PBEsol run on tetragonal Fe3Co2Ir2Cu (P4/mmm, No. 123), (2,2) superlattice finished: mean atomic volume = 12 Å³/atom
PBEsol run on tetragonal MnCo2Sn (P4/mmm, No. 123) finished: mean atomic volume = 13 Å³/atom; vs measured: MnCo2Sn (Fm-3m): volume = 13.57 Å³/atom (diffraction)
HSE06 run on monoclinic BaSrIn2Sn2H2 (Pc, No. 7), (2,2) superlattice finished: mean atomic volume = 26 Å³/atom
PBEsol run on hexagonal Co4PtNi (P6/mmm, No. 191) finished: mean atomic volume = 11 Å³/atom
MACE-MPA-0+D3(BJ) (machine-learned potential) run on monoclinic UAs2O6 (C2/m, No. 12) finished: mean atomic volume = 14 Å³/atom
PET-OMAD-S (machine-learned potential) run on orthorhombic MgHfZrIn (Pmmm, No. 47), (2,2) superlattice finished: mean atomic volume = 21 Å³/atom
PBEsol run on Hf2Zr2C2SeS (P-6m2), 1 + 1 superlattice finished: mean atomic volume = 15 Å³/atom
SOGGA run on hexagonal NbS (niobium monosulfide) (P-6m2, No. 187) finished: mean atomic volume = 15 Å³/atom; vs measured: volume = 15.55 Å³/atom (diffraction)
PET-OMat-S (machine-learned potential) run on tetragonal RbKCu2C4 (P-4m2, No. 115), (1,1) superlattice finished: mean atomic volume = 24 Å³/atom
PBEsol run on hexagonal ordered AlAs0.5P0.5 (P-6m2, No. 187), (1,1) superlattice finished: mean atomic volume = 17 Å³/atom
PBEsol run on HfZrTiRuN4 (Pm), 2 + 2 superlattice finished: mean atomic volume = 10 Å³/atom
PET-OMat-S (machine-learned potential) run on tetragonal MnPt4Ni3 (I4/mmm, No. 139) finished: mean atomic volume = 14 Å³/atom
LAK run on orthorhombic Ag5Sn (Cmmm, No. 65) finished: mean atomic volume = 20 Å³/atom
HSE06 run on A15 Ta3Au (Pm-3n, No. 223) finished: mean atomic volume = 18 Å³/atom; vs measured: volume = 17.78 Å³/atom (diffraction)
PBEsol run on hexagonal Hf4AgHgN2 (P-6m2, No. 187), (1,1) superlattice finished: mean atomic volume = 16 Å³/atom
GFN1-xTB (tight binding) run on zinc-blende Si0.5Sn0.5 finished: mean atomic volume = 27 Å³/atom
PET-MAD-S 1.6 (machine-learned potential) run on monoclinic Ti2W2C3 (C2/m, No. 12) finished: mean atomic volume = 11 Å³/atom
SevenNet-l3i5 (machine-learned potential) run on tetragonal LaRh2Si2O (I4/mmm, No. 139) finished: mean atomic volume = 17 Å³/atom
r2SCAN run on trigonal BaInSnH (P3m1, No. 156) finished: mean atomic volume = 27 Å³/atom
PBEsol run on NpAlGa (P6/mmm), 2 + 2 superlattice finished: mean atomic volume = 18 Å³/atom
r²SCAN+SOC run on monoclinic MgHfNbC (P2/c, No. 13), (2,2) superlattice finished: mean atomic volume = 17 Å³/atom
r2SCAN run on rhombohedral Hf4C2TeSe (R3m, No. 160), (1,1) superlattice finished: mean atomic volume = 17 Å³/atom
PBEsol run on tetragonal Lu6InPbC2 (P4/mmm, No. 123), (2,2) superlattice finished: mean atomic volume = 21 Å³/atom
HISS run on tetragonal VCoSi2 (P4/nmm, No. 129) finished: mean atomic volume = 12 Å³/atom